Computed values

crystal & space group & system & experiment & functional & remark & theoretical band gap [eV] \\
\hline
Mg2C & Fm-3m & +2% uniaxial strain along [111], other dimensions held & - & M06-HF & - & 5.21 \\
GaNiW$_{6}$ & No. 200 & under biaxial strain of +1.2% in the (110) plane & - & HSE06 & - & 0.00 \\
TaLaSrBaO$_{6}$ & No. 8 & +3% axial strain in the [001] direction & - & HSE06 & - & 5.12 \\
Ni$_{4}$ReY & No. 216 & - & - & HSE06 & - & 0.00 \\
rhombohedral AlLaO$_{3}$ & - & (10-10) in-plane biaxial strain of +2%, no out-of-plane cell relaxation & unstrained AlLaO3 (R-3c): band gap = 5.6 eV (single crystal, optical measurement) & CAM-B3LYP & - & 8.74 \\
Zn$_{5}$Cd$_{2}$Te$_{7}$ & No. 160 & (0001) in-plane biaxial strain of +1%, no out-of-plane cell relaxation & - & HSE06 & - & 1.73 \\
RbPtO6I & P312 & - & - & HSE06 & - & 3.83 \\
hcp Ar & P63/mmc & - & Ar (fcc, Fm-3m): band gap = 14.15 eV & DD-r²SCANH & - & 14.45 \\
HgBH$_{5}$ & No. 15 & - & - & r²SCAN & doubtful: two programs disagree under PBEsol & 0.67 \\
Al$_{4}$CuPtEu$_{2}$ & No. 38 & - & - & HSE06 & - & 0.00 \\
Pd$_{2}$HfSe$_{6}$ & No. 12 & (010) in-plane biaxial strain of +2%, no out-of-plane cell relaxation & - & HSE06 & - & 0.50 \\
C$_{8}$H$_{8}$I$_{4}$ & No. 14 & +1% axial strain in the [010] direction & - & LDA & - & 2.35 \\
ordered InP$_{0.4}$Sb$_{0.6}$ & No. 44 & fixed In$_{5}$As$_{2}$Sb$_{3}$ cell & - & r²SCAN & - & 0.00 \\
Au$_{6}$TaMg & No. 123 & under biaxial strain of +1.2% in the (100) plane & - & HSE06 & - & 0.00 \\
In$_{3}$HgZn$_{2}$Ba$_{6}$ & No. 71 & strained +2.25% in shear between [010] and [100] & - & HSE06 & - & 0.00 \\
ordered SrNiSn$_{0.5}$Si$_{1.5}$ & No. 8 & - & - & HSE06 & - & 0.00 \\
KCs$_{2}$HS$_{2}$O$_{8}$ & No. 12 & - & - & r²SCAN & - & 6.28 \\
MoNa$_{2}$OCl$_{5}$ & No. 107 & - & - & HSE06 & - & 2.71 \\
ordered Hf$_{0.75}$Ti$_{0.25}$S$_{2}$ & No. 166 & - & - & rev-vdW-DF2 & - & 0.48 \\
ordered Cs$_{2}$AgP$_{0.5}$As$_{0.5}$ & No. 38 & under biaxial strain of -1.6% in the (100) plane & - & HSE06 & - & 1.64 \\
CsSnBr3 & P4/mbm & on the lattice of CsPbBr3 & - & HSE06 & - & 1.39 \\
Pb$_{2}$Cd$_{5}$Se$_{7}$ & No. 160 & - & - & HSE06 & - & 1.52 \\
Hf$_{2}$LiCl$_{6}$ & No. 162 & at 0.5 GPa & - & HSE06 & - & 0.00 \\
Zn$_{4}$Pd & No. 71 & fixed PdCu$_{4}$ cell & - & BEEF-vdW & - & 0.00 \\
NiCu$_{3}$Pd$_{4}$Mn & No. 42 & - & - & HSE06 & - & 0.00 \\
WZr$_{8}$ & No. 139 & under biaxial strain of -0.5% in the (001) plane & - & HSE12 & - & 0.00 \\
dolomite MgCaC$_{2}$O$_{6}$ & - & +1.6% [11-20] uniaxial strain, lateral dimensions fixed & - & evGW0@r²SCAN & - & 9.15 \\
GeH$_{3}$BCl$_{5}$NSi & No. 11 & - & - & PBEsol+D3 & - & 5.01 \\
Al$_{3}$Co$_{2}$Fe$_{7}$ & No. 71 & Immm atomic arrangement with 67% mixed pairs & - & HSE06 & - & 0.00 \\
Bi$_{2}$GaMgPd$_{8}$Mn$_{4}$ & No. 12 & - & - & PBEsol & - & 0.00 \\
NiAgS$_{2}$ & No. 194 & under biaxial strain of +1.5% in the (0001) plane & - & PBEsol+SOC & - & 0.00 \\
Sn$_{2}$Si$_{4}$C$_{3}$Ge$_{3}$ & No. 25 & under biaxial strain of +1% in the (010) plane & - & HSE06 & - & 0.39 \\